First-principles data

LDA predicts that the (11-20) surface of HgZn2Te3 (P3m1) (8.8 Å film) has a CBM depth below vacuum of 3.95 eV.
GGA-PBEsol gives Sc3Pd12In (#123) a formation energy from the elements of -0.76 eV atom⁻¹.
In the lab, bulk BiSbSe2Te (phase not stated) shows a band gap of 0.3 eV (single crystal, approximate, bulk gap of topological insulator). LDA predicts that a two-dimensional structure of BiSbSe2Te (#160) (2 layers) has a calculated band gap of 0.57 eV.
GGA-PBEsol predicts that a USeTe(110) slab (#62) (5.5 Å film) has a surface formation energy of 0.65 J/m².
r²SCAN predicts that the (100) surface of CaMnFeSi2 (I-4m2) (5.8 Å film) has a net magnetic moment μ of 1.02 μB per atom.
HSEsol gives Ta3Nb2CrC6 (#156) a near-Fermi-level density of states (DOS, window half-width ≈ 0.4 eV) of 0.244 states/eV per atom, a spin polarisation near the Fermi level of -10.02 % and a maximum site-projected spin moment of 2.429 μ_B.
r²SCAN gives an α-HGaO2(010) slab (#62) (5.9 Å film) a surface formation energy of 1.20 J/m².
rev-vdW-DF2 gives a RuCuAl2(110) slab (#225) (4.2 Å film) a near-Fermi-level density of states (DOS, window half-width ≈ 0.2 eV) of 0.558 states/eV per atom.
GGA-PBEsol gives neutral Ge_Te (next to 3 Sb) in a sheet of GeSb2Te4 (28-atom cell) a calculated maximum gap around the Fermi energy of 0.380 eV and a calculated energy gap between occupied and unoccupied states of 0.000 eV.
When Na3Bi (6-layer polytype, P63/mmc) is measured, the band gap is 0.07 eV (film, 4 layers, 4.5 K, scanning tunnelling spectroscopy). r²SCAN gives a Na3Bi(10-11) slab (#165) (10.3 Å film) a calculated band gap of 0.28 eV.
HSE predicts that In5AsSb4 (C2/m) has a near-Fermi-level density of states (DOS, window half-width ≈ 0.4 eV) of 0.477 states/eV per atom.
HSEsol predicts that a RbHgBiBr6(11-20) slab (#149) (11.0 Å film) has a CBM depth below vacuum of 3.64 eV.